[GGA-PBEsol] Ni4Al3In (Im-3m) (remark: without LO-TO splitting): ω_max(Γ) = 316 1/cm
[GGA-PBE] HfTiZr2O8 (#121), -0.75% equibiaxial strain in (110) (remark: without LO-TO splitting): ω_max(Γ) = 724 1/cm
[PET-OMat-S (machine-learned potential)] CuAuSn8 (#21) (remark: without LO-TO splitting): ω_max(Γ) = 151 1/cm
[GGA-PBE] ZnTe, -1.5% equibiaxial strain in (001) (remark: without LO-TO splitting): ω_max(Γ) = 177 1/cm; vs experiment: unstrained ZnTe (zinc blende, F-43m): highest zone-centre phonon = 177 cm⁻¹ (single crystal, 300 K, off-resonance Raman)
[GGA-PBEsol] LaB6 (#221) (remark: doubtful; without LO-TO splitting): ω_max(Γ) = 1288 1/cm; vs experiment: highest zone-centre phonon = 1256 cm⁻¹ (single crystal, A1g mode, highest of the Raman-active modes, Raman scattering)
[revPBE] B2 RuAl (#221) (remark: without LO-TO splitting): ω_max(Γ) = 305 1/cm
[GGA-PBE] ScBiSe2Te, sheet (remark: without LO-TO splitting): ω_max(Γ) = 245 1/cm
[PET-OMat-S (machine-learned potential)] TaMoO4 (#113) (remark: doubtful: it relaxed to a cell whose proportions differ from the given one's by over 8%; without LO-TO splitting): ω_max(Γ) = 803 1/cm
[GGA-PBEsol] BaPbZr2O6 (#25), -3% biaxial strain parallel to (001), zero out-of-plane strain (remark: without LO-TO splitting): ω_max(Γ) = 798 1/cm
[PET-MAD-S 1.6 (machine-learned potential)] Cu2O (#224), +2.4% biaxial strain parallel to (110), zero out-of-plane strain (remark: without LO-TO splitting): ω_max(Γ) = 611 1/cm; vs experiment: unstrained Cu2O (cuprite, Pn-3m): highest zone-centre phonon = 605 cm⁻¹ (single crystal, infrared reflectance with Kramers-Kronig transformation)
[PET-MAD-S 1.6 (machine-learned potential)] Pb4SnSe5 (I4/mmm) (remark: without LO-TO splitting): ω_max(Γ) = 147 1/cm; vs experiment: Pb0.8Sn0.2Se (alloy, Fm-3m): highest zone-centre phonon = 49 cm⁻¹ (film, 300 K, infrared reflectance)
[SevenNet-0+D3(BJ) (machine-learned potential)] InAlAsSb (Pmm2) (remark: without LO-TO splitting): ω_max(Γ) = 311 1/cm
[GGA-PBE] hcp Co (P63/mmc), -1.5% biaxial strain in the (0001) plane (remark: without LO-TO splitting): ω_max(Γ) = 238 1/cm
[MACE-MPA-0 (machine-learned potential)] KTaO3 (#221) (remark: without LO-TO splitting): ω_max(Γ) = 487 1/cm; vs experiment: highest zone-centre phonon = 546 cm⁻¹ (single crystal, 300 K, hyper-Raman scattering)
[MACE-MPA-0 (machine-learned potential)] SnCdZn2O4 (#6) (remark: without LO-TO splitting): ω_max(Γ) = 495 1/cm
[GGA-PBE] RuAsP (#31) (remark: without LO-TO splitting): ω_max(Γ) = 438 1/cm
[MACE-MPA-0 (machine-learned potential)] BaSr2Zr3O9 (#123) (remark: without LO-TO splitting): ω_max(Γ) = 792 1/cm
[PET-OMat-S (machine-learned potential)] In8NAs4Sb3 (#156) (remark: without LO-TO splitting): ω_max(Γ) = 463 1/cm
[GGA-PBEsol] AuIn3 (Immm) (remark: without LO-TO splitting): ω_max(Γ) = 153 1/cm
[GGA-PBE] HfTiO4 (#11) (remark: without LO-TO splitting): ω_max(Γ) = 841 1/cm
[GGA-PBE] SrCa2F6 (#139) (remark: without LO-TO splitting): ω_max(Γ) = 390 1/cm
[GGA-PBE] Al4P2AsSb (#25), pressure: 1.5 GPa (remark: without LO-TO splitting): ω_max(Γ) = 400 1/cm
[GGA-PBEsol] spinel Y2CdS4, +1.5% equibiaxial strain in (001) (remark: without LO-TO splitting): ω_max(Γ) = 326 1/cm
[PET-OMat-S (machine-learned potential)] Co2AgAl2 (R-3m) (remark: without LO-TO splitting): ω_max(Γ) = 297 1/cm
[PET-OMAD-S (machine-learned potential)] YRh3C (#221), uniaxial strain ε = +3% along [111] (remark: without LO-TO splitting): ω_max(Γ) = 360 1/cm
[PET-OMat-S (machine-learned potential)] Ge3Si (#186) (remark: without LO-TO splitting): ω_max(Γ) = 380 1/cm
[PBE+D3(BJ)] NaGe2 (#164) (remark: without LO-TO splitting): ω_max(Γ) = 251 1/cm
[GGA-PBE] wurtzite GaN (P63mc) (remark: without LO-TO splitting): ω_max(Γ) = 659 1/cm; vs experiment: highest zone-centre phonon = 692 cm⁻¹ (300 K, inelastic x-ray scattering)
[PET-OMAD-S (machine-learned potential)] W5MoN6 (#44) (remark: without LO-TO splitting): ω_max(Γ) = 526 1/cm
[PET-OMat-S (machine-learned potential)] HfCrN2 (Imm2) (remark: without LO-TO splitting): ω_max(Γ) = 647 1/cm
[GGA-PBE] HfSiO4 (Cmmm), -2.4% biaxial strain in the (100) plane (remark: without LO-TO splitting): ω_max(Γ) = 882 1/cm; vs experiment: unstrained HfSiO4 (I41/amd): highest zone-centre phonon = 1018 cm⁻¹ (Raman spectroscopy)
[PET-OMat-S (machine-learned potential)] BiSb (#160), +4.5% equibiaxial strain in (11-20) (remark: without LO-TO splitting): ω_max(Γ) = 107 1/cm